DFT results

compound & space group & system & method & result & observed \\
\hline
Pd₂Ta₅ & #139 & ε_[100] = +2.4%, uniaxial & MS1 & calculated Eg 0.0 eV & - \\
cubic strontium nickel tungstate & #225 & - & PET-OMat-S (machine-learned potential) & mean atomic volume 13 Å3/atom & Sr2NiWO6 (I4/m): volume 12.22 Å³/atom (diffraction) \\
In₃Ru & #136 & +1.5% biaxial strain in (110), no Poisson relaxation & PET-MAD-S 1.6+D3(BJ) (machine-learned potential) & energy difference ΔE with respect to the unstrained lattice 6.963 meV per atom; half-trace of the in-plane stress tensor (compression negative) 3.269 GPa & - \\
C₁₀H₈N₂ & #14 & - & HSE06+D3 & calculated minimum direct band gap 4.225 eV & - \\
Co₂Ni₃Ru & #156 & - & GAM & net magnetic moment μ 1.0 μ_B/atom & - \\
Cl₆Li₂MnPb & #2 & all spins aligned parallel & DFT (PBEsol) & unit cell dimension a 6.343 Å; unit cell dimension b 6.343 Å; lattice parameter c 7.627 Å; volumetric mass density 3.481 g/cm^3; average nearest-neighbour interatomic distance 2.513 Å & - \\
AgSr₅ & #123 & - & PET-MAD-S 1.6 (machine-learned potential) & enthalpy of formation -0.1 eV per atom & - \\
As₂Br₂MoW & #156 & (0001) in-plane biaxial strain of -1% & r2SCAN+rVV10 & calculated minimum direct band gap 1.072 eV & - \\